Simulation summary

Calculations on beryllium-doped wurtzite ZnO (50% of cation sites) (zero stress, single Zn₂₄Be₂₄O₄₈ SQS, lowest-energy unconstrained switching path found, 48 f.u. reversed) with HSE06 on r2SCAN+rVV10 geometries yield a computed band gap E_g (at the transition state) of 4.34 eV.
Calculations on polar orthorhombic (Pca21) HfO2 with Y on 12.5% of the cation sites and Ta on 12.5% of the cation sites (stress-free, one quasi-random Hf24Y4Ta4O64 cell) with hybrid DFT (HSE06) (remark: not checked against measurements) yield a computed band gap E_g (counting any defect levels) of 5.29 eV.
Calculations on AbA BcB-stacked Janus bilayer WSSe (S-W-Se/Se-W-S) (stacking listed bottom to top, anions in uppercase) with DFT (LDA) (remark: not checked against measurements) yield a computed band gap E_g of 1.42 eV.
Calculations on a rhombohedral-stacked WSe₂ bilayer in the AbA BcB configuration (stacking listed bottom to top, anions in uppercase) with HSE06 on r2SCAN+rVV10 geometries (remark: not checked against measurements) yield a computed band gap E_g of 1.93 eV.
With HSE06 on r2SCAN+rVV10 geometries, we obtain for perovskite-phase SrTiO₃ with In occupying 1 of the Ti sites and F occupying 1 of the O sites in 4 formula units (most stable of the configurations tested, unstressed, P1 space group) (remark: not checked against measurements) a computed band gap E_g of 3.67 eV.
Calculations on Al/Ta co-doped tetragonal ZrO₂ (P42/nmc) with 6.25% Al and 6.25% Ta on the cation sites (lattice-matched to the polar phase's (001) plane under +2% biaxial strain, own minimum-energy orientation, cation disorder from a single Zr₂₈Al₂Ta₂O₆₄ SQS) with DFT (r2SCAN) (remark: not checked against measurements; the tetragonal cell is distorted, and is tetragonal only on average) yield a computed band gap E_g (counting any defect levels) of 4.37 eV.
Calculations on layered hexagonal phase of AlN with a scandium cation fraction of 37.5%, constrained to stay flat (fully relaxed, single Al₃₀Sc₁₈N₄₈ SQS) with HSE06 on r2SCAN+rVV10 geometries (remark: this method missed its lab check) yield a computed band gap E_g (counting any defect levels) of 2.69 eV.
Calculations on the 4H polytype of SrHfO₃ (unstressed P31c structure) with HSE06 on r2SCAN+rVV10 geometries (remark: not checked against measurements; the 4H hexagonal cell's phonons weren't tested) yield a computed band gap E_g of 5.58 eV.
Calculations on Pca2_1 HfO₂:Sc with 6.25% Sc on the cation sublattice and 1.56% compensating plus 1.56% uncompensated V_O on the O sublattice (zero stress, single Hf₃₀Sc₂O₆₂ SQS, lowest-energy unconstrained switching path found, 32 f.u. reversed) with HSE06 on r2SCAN+rVV10 geometries yield a computed band gap E_g (at the transition state) of 2.46 eV.
With DD-PBE0 on r2SCAN+rVV10 geometries, we obtain for Ruddlesden-Popper Sr₃Hf₂O₇ (Cmc2₁) a computed band gap E_g of 6.50 eV.
With DFT (LDA), we obtain for rutile TiO2 with 4 Al for Ti and 4 Sb for Ti in 8 formula units (lowest arrangement found, stress-free, space group P-421m) (remark: not checked against measurements) a computed band gap E_g of 1.86 eV.
With HSE06 on r2SCAN+rVV10 geometries, we obtain for dysprosium-doped wurtzite AlN (8.33% of cation sites) (zero external stress, single Al₄₄Dy₄N₄₈ SQS cell, concerted ferroelectric switching via layered hexagonal geometry) (remark: 4f levels left out) a computed band gap E_g (at the transition state) of 4.02 eV.
With HSE06 on r2SCAN+rVV10 geometries, we obtain for gadolinium-doped tetragonal HfO₂ (space group P42/nmc) with Gd on 12.5% of its cation sites and compensating vacancies on 3.12% of its O sites (lattice-matched to the polar phase's (001) plane under 0% biaxial strain, own minimum-energy orientation, cation disorder from a single Hf₂₈Gd₄O₆₂ SQS) (remark: not checked against measurements; the tetragonal cell is distorted, and is tetragonal only on average; 4f levels left out) a computed band gap E_g (counting any defect levels) of 5.94 eV.
Calculations on zinc blende GaN with Er on 41.7% of the cation sites (stress-free, one quasi-random Ga28Er20N48 cell) with HSE06 on r2SCAN+rVV10 geometries (remark: this method missed its lab check; 4f levels left out) yield a computed band gap E_g (counting any defect levels) of 2.82 eV.
Calculations on polar orthorhombic (Pca21) HfO2 with Sr on 3.12% of the cation sites and compensating vacancies on 1.56% of the O sites ((001) film at -3% biaxial strain, one quasi-random Hf31SrO63 cell) with DFT (LDA) (remark: not checked against measurements) yield a computed band gap E_g (counting any defect levels) of 3.71 eV.
With DFT (PBEsol), we obtain for antipolar orthorhombic (Pbca) HfO2 with La on 3.12% of the cation sites, Al on 3.12% of the cation sites and compensating vacancies on 1.56% of the O sites (stress-free, one quasi-random Hf30LaAlO63 cell) (remark: not checked against measurements) a computed band gap E_g (counting any defect levels) of 3.82 eV.
With HSE06 on r2SCAN+rVV10 geometries, we obtain for La–Ce co-doped polar o-phase HfO₂ (Pca2_1) with La on 6.25% and Ce on 3.12% of cation sites, compensated by vacancies on 1.56% of O sites (fully relaxed, single Hf₂₉La₂CeO₆₃ SQS) (remark: not checked against measurements) a computed band gap E_g (counting any defect levels) of 3.98 eV.
With HSE06 on r2SCAN+rVV10 geometries, we obtain for wurtzite GaN doped with Sc (25% of all cation sites), with the dopants restricted to alternating c-planes (Ga₃₆Sc₁₂N₄₈ cell at its equilibrium lattice parameters) (remark: this method missed its lab check) a computed band gap E_g (counting any defect levels) of 3.52 eV.
Calculations on TiO₂:La (α-PbO₂ structure, 2 La_Ti and 1 V_O in the 8-f.u. cell) (most stable of the configurations tested, unstressed, P1 space group) with HSE06 on r2SCAN+rVV10 geometries (remark: not checked against measurements; the α-PbO2-type cell is probably only metastable; the α-PbO2-type cell is partly reconstructed; the α-PbO2-type cell's phonons weren't tested) yield a computed band gap E_g of 4.46 eV.
With r2SCAN+rVV10, we obtain for tetragonal-phase ZrO₂ with space group P42/nmc (pinned to the (111) surface mesh of the polar phase at +1% biaxial strain, own lowest-energy film orientation) (remark: not checked against measurements) a computed band gap E_g of 4.59 eV.
With HSE06 on r2SCAN+rVV10 geometries, we obtain for nitrogen-doped t-ZrO₂ (P42/nmc), anion-site dopant fraction 3.12%, compensating oxygen-vacancy fraction 1.56% of O sites (clamping: polar-phase (111) plane at +2% biaxial strain, orientation: lowest in energy for this phase, cell: Zr₃₂O₆₁N₂) (remark: not checked against measurements; the tetragonal cell is distorted, and is tetragonal only on average) a computed band gap E_g (counting any defect levels) of 4.99 eV.
Calculations on a van der Waals stack of two oppositely oriented PtSe₂ monolayers in the AbC AcB arrangement (biaxial strain of +4%, stacking sequence read from the bottom up, capital letters denote anions) with r2SCAN+rVV10 (remark: not checked against measurements) yield a computed band gap E_g of 0.59 eV.
Calculations on calcium- and titanium-codoped wurtzite GaN, with 16.7% and 16.7% of cation sites occupied, respectively ((0001) film, ε_xx = ε_yy = +2%, single SQS cell (Ga₃₂Ca₈Ti₈N₄₈)) with HSE06 on r2SCAN+rVV10 geometries (remark: this method missed its lab check) yield a computed band gap E_g (counting any defect levels) of 2.64 eV.
With DD-PBE0 on r2SCAN+rVV10 geometries, we obtain for perovskite SrTiO3 with 3 Ba for Sr in 4 formula units (lowest arrangement found, (110) film at 0% biaxial strain, space group Pm) (remark: not checked against measurements; for one orientation of the dopants) a computed band gap E_g of 3.75 eV.
With HSE06 on r2SCAN+rVV10 geometries, we obtain for Mo-doped polar orthorhombic (Pca2_1) Hf₀.₅Zr₀.₅O₂ with Mo on 12.5% of the cation sites and compensating vacancies on 6.25% of the cation sites (zero stress, single Zr₁₄Hf₁₂Mo₄O₆₄ SQS, lowest-energy unconstrained switching path found, 32 f.u. reversed) a computed band gap E_g (at the transition state) of 3.16 eV.
Calculations on Ca-substituted perovskite SrTiO₃ (4 Ca on Sr sites per 8 formula units) (one quasi-random cell, (001) film at +1% biaxial strain, space group Pm) with DD-PBE0 on r2SCAN+rVV10 geometries (remark: not checked against measurements; for one orientation of the dopants) yield a computed band gap E_g of 3.69 eV.
With DFT (LDA), we obtain for wurtzite GaN with Gd on 33.3% of the cation sites ((0001) film at +2% biaxial strain, one quasi-random Ga32Gd16N48 cell) (remark: the same calculation in HSE06 missed its lab check; 4f levels left out) a computed band gap E_g (counting any defect levels) of 1.72 eV.
With HSE06 on r2SCAN+rVV10 geometries, we obtain for P21/c HfO₂ with 6.25% of the cations replaced by Al, charge-balanced by O vacancies at 1.56% site concentration (lattice-matched to the polar phase's (111) plane under +3% biaxial strain, own minimum-energy orientation, cation disorder from a single Hf₃₀Al₂O₆₃ SQS) (remark: not checked against measurements) a computed band gap E_g (counting any defect levels) of 5.64 eV.
Calculations on HfO₂:Ce (Pca2₁, Ce on 6.25% of cation sites) ((111) film with ε_xx = ε_yy = +1% in the film plane, one Hf₃₀Ce₂O₆₄ SQS supercell, homogeneous reversal via space group Pbcm, O atoms traversing the cation planes) with HSE06 on r2SCAN+rVV10 geometries yield a computed band gap E_g (at the transition state) of 3.87 eV.
Calculations on monoclinic (P21/c) ZrO2 with Zn on 3.12% of the cation sites and compensating vacancies on 1.56% of the O sites (clamped to the polar phase's (001) plane at 0% biaxial strain, in its own lowest orientation, one quasi-random Zr31ZnO63 cell) with DFT (PBEsol) (remark: not checked against measurements) yield a computed band gap E_g (counting any defect levels) of 3.62 eV.
Calculations on rhombohedral BiAlO₃ with DD-PBE0 on r2SCAN+rVV10 geometries yield a computed band gap E_g of 4.12 eV.
Measurements on CaO (Fm-3m) find a band gap of 7.0 eV. With DD-PBE0 on r2SCAN+rVV10 geometries, we obtain for rock-salt CaO (Fm-3m) a computed band gap E_g of 6.17 eV.